compound	symmetry	case	theory	calculated lowest direct bandgap [eV]	expt.
O<sub>4</sub>SiSn	No. 65	-	DFT-HSE06	4.024	-
SnSSe	P3m1	sheet, 3 layers	revTPSS	1.158	-
2H-WS2	P63/mmc	sheet, 3 layers	DFT (LDA)	1.811	WS2 (P63/mmc): smallest direct gap 1.97 eV (roughly, as the A exciton's energy, at an unstated temperature, by spectroscopic ellipsometry, on exfoliated multilayer flakes)
A-type O<sub>3</sub>Y<sub>2</sub>(11-20) surface	No. 164	3.6 Å thin film	HSE06@PBE	4.556	bulk O3Y2 (Ia-3): band gap 5.5 eV
HfSiO4	Cmmm	-	r²SCANh	3.345	-
AlBN2	R3m	(11-20) surface, 7.2 Å film	HSE03	2.875	-
BaTe	-	(110) film, about 10 Å thick, with Ca for the outermost Ba	HSE06@PBE	2.587	-
GeSiO4	C2221	(110) surface, 10.2 Å film	DFT-PBE	4.073	-